Calculated properties

Compound, Symmetry, System, experimental value, Theory, Remark, Result
alpha′-Ga2S3, Cc, interstitial manganese atom, -, r²SCAN, may include the filling of a band, Mn binding energy (one added atom) -1.77 eV
Ca3PbSe4, R-3m, -, -, r2SCAN+rVV10, -, net magnetic moment μ 0.00 μB per atom
BiSb2Te3, P-3m1, -, -, r2SCAN+rVV10, -, elongation of the equilibrium crystal shape 1; particle flatness (Wulff model) 2.7; percentage of total facet area from the dominant form in the equilibrium morphology 53 %; weighted surface energy of the Wulff shape 0.30 J/m2; E_f of a 5 nm nanoparticle -0.065 eV per atom; Wulff shape sphericity Ψ 0.78
SrIrP, P213, (1 0 0)-oriented surface, -, r²SCAN, -, surface energy γ 1.30 J/m2
Li2BeSiO4, Pc, -, volume = 8.88 Å³/atom (diffraction), r2SCAN+rVV10, -, average volume per atom 8.7 Å^3/atom
CuTeSe, P213, -, -, r2SCAN+rVV10, -, E_f -0.08 eV per atom
Ga5As3Te3, Pc, -, -, r²SCAN, -, net magnetic moment μ 0.00 μB per atom
TiGeTe4, P2/m, "scheme: MBD-FI, parts: layers", -, "HSE06+MBD-FI (on r2SCAN+rVV10's structures, with its gain from restacking)", -, HSE06+MBD-FI exfoliation energy 17.73 meV/Å^2
Zr3Co4Ge4, Immm, (011) surface, -, r²SCAN, -, WF 3.80 eV
GaAl3N4, Pm, -, -, HSE, -, electron complexity factor (HSE06) 1; HSE06 electron effective mass along the lightest direction 0.29 m_e; maximum eigenvalue of the electron effective mass tensor at the HSE06 level 0.30 m_e; HSE06 minimum direct CB1–CB2 splitting near the CBM 1.82 eV; assured HSE06 conduction-band complexity factor 1; assured conduction-band density of states effective mass at the HSE06 level 0.29 m_e
chalcopyrite-type ZnSnP2, -, -, -, a fit to the RPA's screening (on r2SCAN's bands), -, inverse screening length μ 1.22 Å⁻¹
Y7HgMn8Te8O48, P1, -, -, r2SCAN+U, -, E_f -2.15 eV per atom
cubic spinel ZnGa2O4, -, (1 0 0)-oriented surface, -, "HSE06, as a correction to r2SCAN+rVV10", -, HSE06 depth of the valence band maximum below the vacuum level 7.54 eV; electron affinity (EA) from the HSE06 hybrid functional 3.13 eV
BaY2MgO5, Pnma, -, -, HSE, -, theoretical E_g^dir 5.04 eV
FePd5, Cmmm, (1 5 1)-oriented surface, -, r²SCAN, -, surface energy γ 1.73 J/m2
Zn2SbI, I-42d, -, -, r2SCAN+rVV10, -, average volume per atom 30.4 Å^3/atom
Ag13Ga5, Pm, (1 0 -2)-oriented surface, -, r²SCAN, -, surface energy γ 0.92 J/m2
Pd8Au2Te, C2/m, -, -, r²SCAN, -, net magnetic moment μ 0.00 μB per atom
chalcopyrite LiInTe2, -, -, -, G0W0@r2SCAN (with r2SCAN's spin-orbit coupling added), -, smallest vertical gap minus band gap by single-shot GW including spin-orbit effects 0.00 eV
Mg6Ni16Si7, Fm-3m, -, -, "r2SCAN, from the Fermi surface", -, direction-averaged plasma frequency 2.37 eV
hexagonal Cs2NaFeF6, R-3m, -, -, r2SCAN+U, -, E_f -2.96 eV per atom
Ti8Nb2CrSb5, I422, face: (0 0 1), -, GGA-PBEsol, -, proportion of the equilibrium crystal habit covered by {001} faces 1.9 %
CsCuZrS3, Cmcm, -, -, r2SCAN+rVV10, -, net magnetic moment μ 0.00 μB per atom
CaTiGeO5, C2/c, (1 0 0)-oriented surface, -, r²SCAN, -, surface energy γ 0.77 J/m2
clinopyroxene CaZnGe2O6, -, -, -, r²SCAN, -, theoretical E_g^dir 3.35 eV
Hf4BN3, C2/m, -, -, r²SCAN, -, weighted surface energy of the Wulff shape 1.70 J/m2; particle flatness (Wulff model) 1.02; elongation of the equilibrium crystal shape 1; Wulff shape sphericity Ψ 0.81; E_f of a 5 nm nanoparticle -1.457 eV per atom
Ag16Hg8Ge7WS32, P1, -, -, r²SCAN, -, E_f -0.29 eV per atom
RbLuZnSe3, Cmcm, -, -, "the study of doping limits (r2SCAN+rVV10, against HSE06's band edges)", -, n-type Fermi-level pinning position below the conduction band edge 0.68 eV; E_F − E_V at the p-type doping limit -0.21 eV
La4Ge3, I-43d, -, -, r2SCAN+rVV10, -, crystal density 6.29 g/cc; formation energy with respect to competing phases -47 meV per atom; atomisation energy per atom 5.14 eV per atom; N(E_F) 0.03 per eV per atom
MgO, Fm-3m, -, -, r2SCAN+U, -, net magnetic moment μ 0.00 μB per atom
Y16WMo15O48, P-1, -, -, r2SCAN+U, -, average volume per atom 12.4 Å^3/atom
PrFe4B4, P42/n, (100) surface, -, r²SCAN, -, surface energy γ 2.01 J/m2